First-principles data

[r2SCAN meta-GGA] rock-salt rubidium iodide, at 1 GPa: a = 7.222 Å, mass per unit volume = 3.745 g/cm3, avg. NN distance r_NN = 3.611 Å, minimum first-shell distance around Rb = 3.611 Å, distance from rubidium to the furthest atom in its first coordination sphere = 3.611 Å, change in cell volume = -7.212 %; vs lab value: RbI (Fm-3m) at ambient pressure: density 3.549 g/cm³ (single crystal, 300 K); RbI (fcc, Fm-3m) at ambient pressure: a = 7.326 Å
[DFT-LDA] MnP-type PtGe in Pnma, +1.5% biaxial strain in the (001) plane: a = 5.785 Å, b lattice parameter = 3.725 Å, c = 5.949 Å, mass per unit volume = 13.87 g/cm3, avg. NN distance r_NN = 2.474 Å, minimum first-shell distance around Pt = 2.474 Å; vs lab value: PtGe (Pnma): a = 5.75, b = 3.72, c = 6.11 Å (powder, X-ray diffraction, on the paper's own axes)
[PBE+D3(BJ)] monoclinic ordered Hf0.5Zr0.5S2 in C2/m, no. 12: a = 13.07 Å, b lattice parameter = 3.615 Å, c = 6.263 Å, mass per unit volume = 5.088 g/cm3, avg. NN distance r_NN = 2.539 Å, β (conventional cell) = 118.6 deg
[DFT (PBE)] delafossite silver indium oxide: a = 3.340 Å, c = 19.09 Å, mass per unit volume = 6.882 g/cm3, avg. NN distance r_NN = 2.127 Å; vs lab value: a = 3.277, c = 18.878 Å (diffraction)
[DFT (PBEsol)] orthorhombic BaTeSe in Fmmm, no. 69, +1% biaxial strain in the (010) plane: a = 8.874 Å, b lattice parameter = 9.539 Å, c = 9.839 Å, mass per unit volume = 5.485 g/cm3, avg. NN distance r_NN = 2.892 Å, minimum first-shell distance around Te = 2.766 Å
[DFT (PBE)] orthorhombic Ta2O5 (ditantalum pentoxide) in Cmmm, no. 65, +3% uniaxial strain along [001]: a = 3.846 Å, b lattice parameter = 13.11 Å, c = 3.993 Å, mass per unit volume = 7.290 g/cm3, avg. NN distance r_NN = 1.956 Å, minimum first-shell distance around O = 1.904 Å; vs lab value: unstrained Ta2O5 (rhombic): density 8.2 g/cm³
[DFT (PBE)] SiGe in R-3m, +1% biaxial strain in the (10-10) plane: a = 3.963 Å, c = 19.65 Å, mass per unit volume = 3.727 g/cm3, avg. NN distance r_NN = 2.430 Å, minimum first-shell distance around Ge = 2.450 Å, distance from germanium to the furthest atom in its first coordination sphere = 2.466 Å
[DFT (PBEsol)] Ti2N2S in Cmc21: a = 11.29 Å, b lattice parameter = 5.900 Å, c = 5.298 Å, mass per unit volume = 2.932 g/cm3, avg. NN distance r_NN = 1.967 Å, minimum first-shell distance around N = 1.889 Å
[DFT (PBEsol)] β-trisilicon tetranitride, -1.2% uniaxial strain along [1-100]: a = 7.569 Å, c = 2.916 Å, mass per unit volume = 3.194 g/cm3, avg. NN distance r_NN = 1.733 Å, minimum first-shell distance around Si = 1.727 Å, distance from silicon to the furthest atom in its first coordination sphere = 1.741 Å; vs lab value: unstrained Si3N4 (β, P63/m): a = 7.607, c = 2.911 Å (ceramic, sintered with BeO and MgO additions, X-ray diffraction), density 3.19 g/cm³ (x-ray diffraction)
[DFT (PBE)] Au3In2 in P-3m1: a = 4.696 Å, c = 5.761 Å, mass per unit volume = 12.38 g/cm3, avg. NN distance r_NN = 2.835 Å, minimum first-shell distance around In = 2.812 Å, distance from indium to the furthest atom in its first coordination sphere = 3.409 Å; vs lab value: a = 4.537, c = 5.659 Å (X-ray diffraction)
[PBE+D3(BJ)] monoclinic SnPtS2Se2 in Pm, no. 6, at 4 GPa: a = 4.972 Å, b lattice parameter = 3.705 Å, c = 6.381 Å, mass per unit volume = 7.570 g/cm3, avg. NN distance r_NN = 2.470 Å, minimum first-shell distance around S = 2.422 Å
[DFT (PBEsol)] rhombohedral indium gallium arsenide (InGa6As7) in R3m, no. 160, at 8 GPa: a = 3.916 Å, c = 67.38 Å, mass per unit volume = 5.889 g/cm3, avg. NN distance r_NN = 2.384 Å, minimum first-shell distance around In = 2.491 Å, distance from indium to the furthest atom in its first coordination sphere = 2.538 Å
[DFT (PBE)] GaBAs2 in R3m, at 3 GPa: a = 3.690 Å, c = 18.50 Å, mass per unit volume = 5.261 g/cm3, avg. NN distance r_NN = 2.178 Å, minimum first-shell distance around B = 2.064 Å, distance from boron to the furthest atom in its first coordination sphere = 2.223 Å
[DFT (PBE)] ZnFeNiO4 in Imma, -0.5% biaxial strain in the (100) plane: a = 5.831 Å, b lattice parameter = 5.797 Å, c = 8.321 Å, mass per unit volume = 5.760 g/cm3, avg. NN distance r_NN = 1.921 Å, minimum first-shell distance around Ni = 1.974 Å
[DFT (PBE)] orthorhombic ordered Ge0.2Si0.8 in Imma, no. 74: a = 3.904 Å, b lattice parameter = 3.904 Å, c = 27.57 Å, mass per unit volume = 2.925 g/cm3, avg. NN distance r_NN = 2.381 Å
[DFT (PBEsol)] rhombohedral LiCd5O3F5 in R3m, no. 160: a = 6.696 Å, c = 16.11 Å, mass per unit volume = 5.670 g/cm3, avg. NN distance r_NN = 2.146 Å